Simulation summary

Calculations on HfMnRh6 in No. 123 with r2SCAN yield a largest spin moment within a sphere of 3.81 μB.

Calculations on FeGa2S4 in No. 82 with r2SCAN yield a largest spin moment within a sphere of 3.30 μB.

With r2SCAN+U, we obtain for Ni3TeO6 in No. 148 a largest spin moment within a sphere of 1.70 μB. Experimentally, Ni3TeO6 (R3) has an ordered moment of 1.93 μB (for Ni, taken as equal on the three Ni sites, at 1.5 K, by neutron diffraction, on a powder).

With r2SCAN, we obtain for Sc2CoGe2 in No. 12 a largest spin moment within a sphere of 0.98 μB.

Calculations on Sc2MnSi2 in No. 12 with r2SCAN yield a largest spin moment within a sphere of 3.05 μB.

With r2SCAN, we obtain for Gd2SiO4Te in Pbcm a largest spin moment within a sphere of 6.91 μB and a best other order less best altermagnet of -0.6 meV per magnetic atom.

Calculations on CsGdCdTe3 in No. 63 with r2SCAN+rVV10 yield a largest spin moment within a sphere of 7.03 μB and a best other order less best altermagnet of -0.9 meV per magnetic atom.

Calculations on FeRh4Ir in No. 47 with r2SCAN yield a largest spin moment within a sphere of 3.27 μB.

Calculations on Mn2Te3O8 in C2/c with r2SCAN+U yield a largest spin moment within a sphere of 4.17 μB and a best other order less best altermagnet of -2.4 meV per magnetic atom.

With r2SCAN+U, we obtain for BaCoTe2O8 in No. 12 a largest spin moment within a sphere of 2.58 μB.

With r2SCAN+U, we obtain for CaV4O10 in No. 25 a largest spin moment within a sphere of 0.69 μB and a best other order less best altermagnet of -2.5 meV per magnetic atom.

With r2SCAN, we obtain for Ga-1212 (Sr2YCu2GaO7) a largest spin moment within a sphere of 0.50 μB, a mean spin splitting in the top 1 eV of filled states of 0.003 eV, a mean spin splitting in the bottom 1 eV of empty states of 0.001 eV and a best other order less best altermagnet of 0.0 meV per magnetic atom.